Simulation summary

Ir<sub>2</sub>NpSi<sub>2</sub> (space group P4/nmm), +2.25% strain along [001], no Poisson relaxation by DFT-PBEsol (remark: not the ground state) → lowest optical phonon at the zone centre (negative if imaginary) 57.09 cm⁻¹
GaVO4 (space group Cmcm) by hybrid DFT (HSE06) → calculated smallest direct gap 4.952 eV
TaCaO<sub>3</sub> (space group I4/mcm), at the lattice parameters of SrTaO<sub>3</sub> by DFT (r2SCAN) → mean distance to the nearest neighbour 2.148 Å, mean distance from the Ca site to its 12 nearest neighbours 2.863 Å
Ta5V2 (space group R-3m) by WC → density of states within about 0.2 eV of the Fermi level 1.489 states/eV per atom
C<sub>28</sub>H<sub>20</sub>F<sub>4</sub>N<sub>6</sub> (space group P2<sub>1</sub>/m), at 1.5 gigapascals by HSE06+D3(BJ) (remark: doubtful: the cell isn't fully relaxed) → volume 9.1 Å³ per atom [experimental value: C28H20F4N6 (P21/m) at ambient pressure: volume 10.20 Å³/atom (100 K, diffraction)]
AgLi<sub>2</sub>F<sub>3</sub> (space group P-3m1), at 3 gigapascals by r2SCANh → calculated band gap 3.55 eV
As<sub>4</sub>Te<sub>5</sub> (space group P2<sub>1</sub>/m) by GW (G0W0@r2SCAN) → calculated band gap 1.45 eV
AuCu4In (space group Cmmm) by AM05 → calculated band gap 0.00 eV